When Sr2NiCuSb2 (P-6m2) (-2.4% biaxial strain in the (0001) plane) is calculated with GGA-PBEsol, the volume is 24.2 Å³/atom.
We ran MACE-MPA-0 (machine-learned potential) on SnSrP$_2$O$_8$ (C2/m) and found that its volume is 14.0 Å³/atom. In the lab, SnSrP2O8 (C2/c) shows a volume of 13.23 Å³/atom (293 K, diffraction).
We ran PET-OMAD-S+D3(BJ) (machine-learned potential) on CNH$_6$F (R3m) (ε$_{biax}$ = +1.5% in the (0001) plane) and found that its volume is 8.1 Å³/atom.
We ran vdW-DF2 on PdPtTi (P4/nmm) and found that its volume is 17.1 Å³/atom.